Ru3Ir4Co (Amm2), -1.5% uniaxial strain along [100]
functional: r2SCAN
volume: 13.5 Å^3/atom

LiSr2AuO4 (P4/mmm), +2% biaxial strain in the (001) plane
functional: HSE06
volume: 14.4 Å^3/atom

VTiSi4 (F222), -3% biaxial strain in the (001) plane
functional: MACE-MPA-0 (machine-learned potential)
volume: 12.6 Å^3/atom

C6H7N3O3 (P21/c)
functional: r²SCAN+D3(BJ)
volume: 8.8 Å^3/atom
experiment: volume 8.66 Å³/atom (120 K, diffraction)

CoAgSn6 (R-3)
functional: HSE06
volume: 24.1 Å^3/atom

HfZrV6Ge4 (Amm2), -2.4% biaxial strain in the (001) plane
functional: PBEsol
volume: 14.6 Å^3/atom

Al4V3C6 (R-3m)
functional: r2SCAN
volume: 10.2 Å^3/atom

Ga6AlN2As5 (Cm), -1.2% uniaxial strain along [010]
functional: r2SCAN
volume: 18.8 Å^3/atom

S (Pnnm), +2.4% biaxial strain in the (010) plane
functional: r²SCAN+D3(BJ)
volume: 26.6 Å^3/atom
experiment: unstrained S (Pnnm): volume 26.05 Å³/atom (diffraction)

VO2 (Pbcn)
functional: r2SCAN
volume: 9.7 Å^3/atom
experiment: VO2 (P21/c): volume 9.84 Å³/atom (diffraction)

AgCu3Zn4 (P4/mmm), +0.75% uniaxial strain along [001]
functional: r2SCAN
volume: 13.3 Å^3/atom

PbCdSTe (R3m), +1.5% biaxial strain in the (0001) plane
functional: PBEsol
volume: 26.5 Å^3/atom